Calculated properties

When unstrained TiO2 (rutile, P42/mnm) is measured, the smallest direct gap is 3.2 eV.
Task: estimate the GGA-PBE result for rutile TiO$_2$ ((100)-plane biaxial strain: +2.4%, cell clamped out of plane).
Answer: calculated minimum direct band gap 1.830 eV

In experiments on Al2GaN3 (alloy, P63mc), the band gap is 4.87 eV (film, optical transmittance and reflectance).
Task: estimate the HSE06@PBE result for Al$_2$GaN$_3$ (P-3m1) (under biaxial strain of -1.2% in the (0001) plane).
Answer: calculated minimum direct band gap 4.068 eV

Q: What does HSE06 hybrid DFT give for a sheet of SbI$_3$?
A: The calculated minimum direct band gap is 2.952 eV.

As measured, unstrained LiO (P63/mmc) has an optical gap of 3.0 eV (powder, 295 K, UV/Vis diffuse reflectance).
Task: estimate the PBE0@PBE result for Föppl-structure LiO (under biaxial strain of +0.75% in the (0001) plane).
Answer: calculated minimum direct band gap 5.248 eV

When GaPO4 (P3121) is measured, the band gap is 7.1 eV.
Task: estimate the HSE06 hybrid DFT result for GaPO$_4$ (I-4).
Answer: calculated minimum direct band gap 7.024 eV

Task: estimate the GGA-PBE result for HfZrSi2S8 (P422) (remark: doubtful: the gap is so narrow that the bands may be crossed or inverted).
Answer: calculated minimum direct band gap 0.205 eV

Q: What does HSE06 hybrid DFT give for ScGaCu$_2$O$_4$ (P-3m1) (keeping the Cu$_2$GaAlO$_4$ lattice)?
A: The calculated minimum direct band gap is 3.423 eV.

Q: What does HSE06@PBE give for HfSnGe4Si2O16 (C2/m)?
A: The calculated minimum direct band gap is 4.023 eV.